crystal & space group & system & functional & remark & E$_{f}$ [eV per atom] & expt. \\
\hline
In$_{5}$GaAs$_{3}$Sb$_{3}$ & No. 6 & - & PBE+D4 & doubtful: it includes the strain energy of another functional's geometry & -0.07 & - \\
Sc2TiSiO7 & Cm & - & LDA & - & -3.56 & - \\
Ir$_{3}$Pd & No. 221 & - & PBE & - & 0.19 & - \\
BaSrZrSnO$_{6}$ & No. 47 & - & MACE-MPA-0 (machine-learned potential) & - & -2.85 & - \\
Mo2CrN3 & R32 & - & PBE & doubtful: it includes the strain energy of another functional's geometry & -0.41 & - \\
A15 Nb3Al & Pm-3n & - & r2SCAN & - & -0.23 & formation enthalpy = -77 kJ/mol (powder, 298 K, Knudsen effusion vapour pressure) \\
Si$_{6}$SnC$_{5}$ & No. 157 & - & r2SCAN & - & 0.29 & - \\
As$_{2}$Te$_{3}$ & No. 12 & - & PET-OMat-S+D3(BJ) (machine-learned potential) & - & -0.02 & formation enthalpy = -37.656 kJ/mol (298.15 K) \\
SnPt$_{3}$S$_{2}$Se$_{6}$ & No. 10 & atomically thin sheet, layer number N = 1 & PBE+D3(BJ) & - & -0.27 & - \\
MgCd$_{2}$Zn$_{3}$O$_{6}$ & No. 5 & - & PBE & - & -1.45 & - \\
Pd$_{3}$Pt$_{2}$NiSi$_{2}$Ge & No. 6 & - & LDA & doubtful: it includes the strain energy of another functional's geometry & -0.65 & - \\
Na$_{2}$PtH$_{6}$ & No. 225 & - & PET-OMAD-S+D3(BJ) (machine-learned potential) & - & -0.40 & - \\